{"compound": "ZnInAsSe", "space_group": "R3m", "system": "+3% biaxial strain in the (0001) plane", "method": "hybrid DFT (HSE06)", "computed electronic band gap [eV]": 1.0}
{"compound": "In2CuPd6", "space_group": "C2/m, No. 12", "method": "DFT-LDA", "computed electronic band gap [eV]": 0.0}
{"compound": "Fe3Sn", "space_group": "P63/mmc", "system": "+1% biaxial strain in the (10-10) plane", "method": "PBEsol+SOC", "computed electronic band gap [eV]": 0.0}
{"compound": "Al5PdY", "space_group": "P4/mmm, No. 123", "system": "+0.5% uniaxial strain along [100]", "method": "r2SCAN+D3(BJ)-ATM", "computed electronic band gap [eV]": 0.0}
{"compound": "InZn2MnN", "space_group": "P4/mmm, No. 123", "method": "PBEsol+DMFT", "computed electronic band gap [eV]": 0.0}
{"compound": "In3ZnAsTe4", "space_group": "P1, No. 1", "method": "hybrid DFT (HSE06)", "computed electronic band gap [eV]": 1.4}
{"compound": "In3GaAs4", "space_group": "Amm2", "system": "+1.5% biaxial strain in the (001) plane", "method": "DFT (r2SCAN)", "remark": "doubtful: so small a gap may close between the k-points", "computed electronic band gap [eV]": 0.0, "observed": "unstrained In3GaAs4 (alloy, F-43m): band gap = 0.57 eV (13 K, photoluminescence)"}
{"compound": "ZnCd4SeTe4", "space_group": "Cm, No. 8", "method": "DFT (r2SCAN)", "computed electronic band gap [eV]": 1.1}
{"compound": "ferroelectric LiNbO3", "space_group": "R3c", "method": "GW (G₀W₀@PBEsol)", "computed electronic band gap [eV]": 5.1, "observed": "optical gap = 3.78 eV"}
{"compound": "Ca3Ti2O7", "space_group": "Cmc21", "system": "at 10 GPa", "method": "hybrid DFT (HSE06)", "computed electronic band gap [eV]": 4.1, "observed": "Ca3Ti2O7 (Cmc21) at ambient pressure: band gap = 3.94 eV (single crystal, 300 K, optical absorption)"}
{"compound": "SnPdF6", "space_group": "R-3m, No. 166", "system": "on the lattice of PdPbF6", "method": "hybrid DFT (HSE06)", "computed electronic band gap [eV]": 2.8}
{"compound": "NiAs-type BaO", "space_group": "P63/mmc, No. 194", "system": "-0.8% biaxial strain in the (11-20) plane", "method": "revM06", "computed electronic band gap [eV]": 5.4, "observed": "unstrained BaO (NaCl structure, Fm-3m): band gap = 3.98 eV (2 K, direct, at X)"}
{"compound": "Au3Cu5Co2Fe2", "space_group": "Cm, No. 8", "system": "-1.5% biaxial strain in the (001) plane", "method": "HSE12s", "computed electronic band gap [eV]": 0.0}
{"compound": "Bi2In", "space_group": "P6/mmm, No. 191", "system": "+1.6% uniaxial strain along [1-100], other dimensions held", "method": "DFT (r2SCAN)", "computed electronic band gap [eV]": 0.0}
{"compound": "Sc8TeS3", "space_group": "I4mm, No. 107", "method": "DFT (PBEsol)", "computed electronic band gap [eV]": 0.0}
{"compound": "CrSi", "space_group": "Pm-3m, No. 221", "method": "revTPSS", "computed electronic band gap [eV]": 0.0, "observed": "CrSi (P213): band gap = 0 eV (metallic, no gap)"}